DFT-r2SCAN gives Mg2AgGa2 in C2/m a states at the Fermi level per eV per atom of its element (Ag 4d) of 0.050, a states at the Fermi level per eV per atom of its element (Ga 4s) of 0.058 and a states at the Fermi level per eV per atom of its element (Ga 4p) of 0.48.
r²SCAN+rVV10 predicts that C₁₈H₂₈MnN₆O₂S₂ in P-1 has an energy of formation of -0.17 eV/atom.
r²SCAN+rVV10 gives K₂Ag₂SnSe₄ in P2/c an elastic constant (C46) of -1.1 GPa.
r²SCAN+rVV10 gives BiSnSe in R3m an interband ε2 (0.5 eV) of 0.97, an interband ε2 (0.75 eV) of 10, an interband ε2 (1 eV) of 20, an interband ε2 (1.25 eV) of 14, an interband ε2 (1.5 eV) of 17 and an interband ε2 (2 eV) of 21.
r²SCAN+rVV10 gives Li₂USnTe₄ in P2/m an energy above hull of 47 meV/atom, a cohesive energy of 3.70 eV/atom, a density of 6.25 g/cm³ and a formation energy with spin-orbit coupling of -0.852 eV/atom.
DFT-r2SCAN predicts that Sc₂PdGa in Pmma has an elastic constant (C44) of -0.1 GPa, an elastic constant (C55) of 29.8 GPa and an elastic constant (C66) of 64.9 GPa.
r²SCAN shifted to the HSE06 gap predicts that Cu₂HgSiSe₂S₂ in C2 has a calculated onset above band gap of 0.06 eV, an onset of direct absorption at 10 per μm of 2.28 eV, a direct absorption at 589 nm of 8.2 per μm and an efficiency of an ideal solar cell 0.5 μm thick by direct absorption of 31.2 %.
r²SCAN+U gives AgCuVO₄ in I-4 a Neel temperature of 57 K, a mean field temperature of 73 K, a Curie Weiss temperature of -59 K, a magnon bandwidth of 43 meV and a fastest magnon speed of 16 km/s. Measurements on AgCuVO4 (Pnma) find a Néel temperature of 2.5 K (for Cu, roughly, of the Cu moments, by heat capacity, on a polycrystal).
DFT-r2SCAN predicts that LiSn in P2/m has a mean Bader charge (Li) of 0.87 e and a mean Bader charge (Sn) of -0.87 e.
r²SCAN+rVV10 gives BiHfSe in P3m1 a resistivity times mean free path along worst axis of 211 ×10⁻¹⁶ Ω m².
DFT-r2SCAN gives barium iridium trioxide in P6₃/mmc a states at the Fermi level per eV per atom of its element (Ba 5d) of 0.050, a states at the Fermi level per eV per atom of its element (Ir 5d) of 1.17 and a states at the Fermi level per eV per atom of its element (O 2p) of 0.37.
r²SCAN+U predicts that BaPuO4 in Pbcm has a field gradient Vzz (Ba) of 4.49 ×10²¹ V/m², a field gradient's asymmetry (Ba) of 0.44, a quadrupole coupling size (Ba) of 25.6 MHz and a highest NQR line (Ba) of 13.2 MHz.
DFT-r2SCAN gives Ca₃Au₅ in P-62m a shear modulus of 26.6 GPa, a Young's modulus of 70.5 GPa, a Poisson ratio of 0.33, a density of 10.1 g/cm³, a hydrostatic bulk modulus of 66.4 GPa and a universal anisotropy index of 0.21.
r²SCAN+U shifted to the HSE06 gap predicts that AlVWO₆ in P-31c has a refractive index at long wavelengths of 2.25, an electronic permittivity of 5.06, a refractive index at 589 nm of 2.35, a birefringence at long wavelengths of 0.061, a birefringence at 589 nm of 0.060 and an onset of direct absorption at 1 per μm of 2.80 eV.
DFT-r2SCAN gives LaZr2 in Cmcm a reflectance (450 nm) of 63 %, a reflectance (550 nm) of 64 %, a reflectance (633 nm) of 65 % and a reflectance (650 nm) of 65 %.
DFT-r2SCAN predicts that Ba4Au3In in Pmm2 has an elastic constant (C44) of 14.0 GPa, an elastic constant (C55) of 10.5 GPa and an elastic constant (C66) of 13.9 GPa.